Calculated properties

Task: estimate the r2SCAN result for a (0001)-oriented ScHfPS₂ surface (space group P3m1, trigonal) (remark: may be polar).
Answer: surface energy 0.1 J m⁻²

Q: What does r2SCAN give for HfNbBi2 (space group Amm2)?
A: The intrinsic resistivity at 300 K is 94 μΩ-cm.

Task: estimate the r2SCAN+rVV10, harmonic result for W4Se5S3 (space group R3m).
Answer: lowest zone-center optical phonon frequency from r2SCAN (imaginary modes shown as negative) 110 cm^-1, frequency of the top phonon branch at Γ at the r2SCAN level, ignoring LO-TO splitting 410 cm^-1, softest cell-doubling zone-boundary phonon in r2SCAN (imaginary frequencies given as negative) 22 cm^-1, phonon ω_min (r2SCAN, negative if imaginary, else 0) 0 cm^-1, max. phonon freq. (r2SCAN) 410 cm^-1 and average phonon frequency ⟨ω⟩ calculated with r2SCAN 224 cm^-1

Task: estimate the HSE06 result for BeSiN₂ (space group P4₁2₁2, tetragonal).
Answer: V/N 9 Å3/atom
Experimentally, BeSiN2 (Pna21) has a volume of 8.36 Å³/atom (diffraction).

Task: estimate the r2SCAN+U result for coffinite (USiO₄).
Answer: largest local moment 1.69 μ_B, μ0M 0.00 T and lowest energy among non-FM spin configurations, referenced to FM -6 meV per magnetic atom

Task: estimate the r2SCAN result for HgAl₂GeAs₄ (space group I4̄2m, tetragonal) (temperature: 300).
Answer: lattice thermal conductivity along the most conductive direction at 300 K (BTE, r2SCAN) 6.73 W/(m K), directionally averaged lattice thermal conductivity κl at 300 K for a monoisotopic composition (Peierls–Boltzmann equation, r2SCAN) 6.36 W/(m K), four-phonon scattering fraction for heat-carrying modes at 300 K from the Boltzmann transport equation with r2SCAN 17.8 %, phonon mean free path at 50% cumulative lattice thermal conductivity at 300 K (BTE, r2SCAN) 71.7 nm, lattice thermal conductivity κa at 300 K from r2SCAN BTE calculations 6.73 W/(m K) and BTE-calculated b-direction phonon thermal conductivity κph at 300 K in r2SCAN 6.73 W/(m K)

Task: estimate the r2SCAN result for AgCuB2Se4 (space group P2221).
Answer: G 34 GPa and Young's modulus (Y) 91 GPa

Task: estimate the r2SCAN result for wurtz-stannite Ag₂CdGeS₄.
Answer: electron effective mass for density of states calculations 0.17 mₑ, DOS effective mass md* for holes 1.28 mₑ, closest approach in energy of the next band to the lowest conduction band in the vicinity of the CBM 1.11 eV, minimum directional electron effective mass 0.18 mₑ, effective electron mass mn* in the direction of largest mass 0.19 mₑ and absolute CBM offset between spin channels 0.00 eV

Task: estimate the HSE06 result for GaTaN₂ (space group P6₃/mmc, hexagonal).
Answer: calculated E_gap 1.0 eV

Task: estimate the r2SCAN+rVV10 result for the (101) surface of ScV3O9 (space group C2/c).
Answer: surface energy 0.9 J m⁻²

Q: What does HSE06 give for Sr₂La₃Nb₃O₁₄ (space group C2, monoclinic)?
A: The calculated E_gap is 4.7 eV.

Task: estimate the HSE06 result for RbBiS2 (space group R-3m).
Answer: calculated E_gap 2.0 eV
In the lab, it shows a band gap of 1.36 eV (300 K, thermal gap).

Task: estimate the derived from HSE06, and from the Bethe-Salpeter equation (on r2SCAN's bands, from G0W0's gap), with any spin-orbit correction result for MoO₃ (space group Pmc2₁, orthorhombic) (gap: G0W0).
Answer: spin-orbit-corrected transition energy of the lowest dipole-allowed exciton 3.15 eV

Task: estimate the HSE06 result for BiSbTe2Se2 (space group Cm).
Answer: calculated E_gap 0.9 eV

Task: estimate the r2SCAN+U result for Pd₂TiO₆ (space group P4₂/mnm, tetragonal).
Answer: calculated minimum direct band gap 0.49 eV

Task: estimate the r2SCAN+U result for Ni₅O₈ (space group R3̄m, rhombohedral).
Answer: G 75 GPa and Young's modulus (Y) 189 GPa

Task: estimate the r2SCAN result for LiNbO₃ (space group Pna2₁, orthorhombic).
Answer: G 60 GPa and Young's modulus (Y) 140 GPa
When LiNbO3 (R3c) is measured, the shear modulus is 68 GPa and the Young's modulus is 170 GPa.

Task: estimate the HSE06 result for CuZn₂Au₃Si₂Te₈ (space group P4̄, tetragonal).
Answer: calculated E_gap 0.9 eV

Q: What does r2SCAN with independent particles and HSE06's gap, at 589 nm give for CaLa₂ZnTi₂O₉ (space group P2₁/c, monoclinic) (gap: HSE06, wavelength: 589, thickness: 500)?
A: The sub-direct-gap refractive index n(589 nm) is 2.21 and the birefringence at 589 nm (if below the direct band gap) is 0.013.

Task: estimate the r2SCAN result for Sr₂Zr₇O₁₆ (space group P1̄, triclinic).
Answer: K0 167 GPa

Task: estimate the r2SCAN result for Dy₂Ni₃B₆ (space group Cmmm, orthorhombic).
Answer: maximum phonon frequency ω_max at the Gamma point (no NAC) 939 cm^-1, lowest optical phonon frequency 122 cm^-1 and RMS phonon frequency 458 cm^-1

Task: estimate the a fit to the RPA's screening (on r2SCAN's bands) result for LiBe2GaSe4 (space group Pc).
Answer: reciprocal screening length 1.22 Å⁻¹

Q: What does DD-r2SCANH give for Ca₂Mg(CO₃)₃ (space group P2₁2₁2₁, orthorhombic)?
A: The calculated E_gap is 9.4 eV.

Q: What does r2SCAN+rVV10 give for BiInSnGeTe6 (space group R3) (temperature: 300)?
A: The lattice thermal conductivity along the most conductive direction at 300 K (BTE, r2SCAN) is 1.83 W/(m K), the directionally averaged lattice thermal conductivity κl at 300 K for a monoisotopic composition (Peierls–Boltzmann equation, r2SCAN) is 1.47 W/(m K), the four-phonon scattering fraction for heat-carrying modes at 300 K from the Boltzmann transport equation with r2SCAN is 7.0 %, the phonon mean free path at 50% cumulative lattice thermal conductivity at 300 K (BTE, r2SCAN) is 45.8 nm, the lattice thermal conductivity κa at 300 K from r2SCAN BTE calculations is 1.83 W/(m K) and the BTE-calculated b-direction phonon thermal conductivity κph at 300 K in r2SCAN is 1.83 W/(m K).

Q: What does PBEsol give for Ti6Si2C (space group P-62m)?
A: The phonon-limited electrical resistivity at 300 K in the lowest-resistivity direction is 8.30 μΩ-cm, the ratio of the largest to the smallest principal resistivity is 6.46, the electron-phonon resistivity at 77 K in the Ziman approximation is 1.32 μΩ-cm, the phonon-limited TCR at 300 K is 0.426 % per K, the τ_Drude(300 K) is 29.7 fs and the ħω_p (PBEsol) is 2.94 eV.

Task: estimate the r2SCAN result for ZnAu₂SiTe₄ (space group I4̄2m, tetragonal).
Answer: net spin moment 0.0 μ_B/atom

Q: What does r2SCAN give for Al₂SiO₄F₂ (space group P4₂/mnm, tetragonal)?
A: The formation energy per atom is -3.2 eV atom⁻¹.
Measurements on Al2SiO4F2 (fluor-topaz) find a formation enthalpy of -737.2 kcal/mol.

Q: What does full matrix elements in PBEsol, on HSE06's bands give for ZnGe₄Te₅ (space group P3m1, trigonal) (carriers: electrons)?
A: The μn computed using full matrix elements is 260 cm2/V·s.

Task: estimate the r2SCAN+rVV10 result for Li4BaSe3 (space group R-3m).
Answer: density 3.72 g/cm³, E_hull (compound itself excluded from the hull) 29 meV/atom and cohesive energy of the solid 3.74 eV atom⁻¹

Task: estimate the r2SCAN result for BaIr₄B₄ (space group P4₂/n, tetragonal).
Answer: G 90 GPa and Young's modulus (Y) 236 GPa

Task: estimate the an optimally tuned hybrid (PBE-based, with a spin-orbit correction) result for 3R-AgScO₂.
Answer: calculated smallest vertical gap minus fundamental gap at the optimally tuned hybrid level 0.62 eV

Q: What does r2SCAN give for a (101̄2)-oriented Sr₃In₄Ga₂As₆ surface (space group P6₃mc, hexagonal) (remark: may be polar)?
A: The surface energy is 0.7 J m⁻².